Simulation summary

crystal & space group & case & theory & volume [Å³ per atom] & observed \\
\hline
CdZn5Se6 & P3m1 & - & PET-OMat-S+D3(BJ) (machine-learned potential) & 23.6 & - \\
Hf1 Pt1 S6 Sn1 & P3m1, No. 156 & - & r2SCAN+D3(BJ) & 21.3 & - \\
Ga3 Sc1 & Fm-3m, No. 225 & - & r2SCAN & 18.2 & Ga3 Sc1 (Pm-3m): volume 17.17 Å³/atom (diffraction) \\
Co4 Ni1 Sc5 & P4/mmm, No. 123 & uniaxial strain ε = +0.8% along [100] & r2SCAN & 15.6 & - \\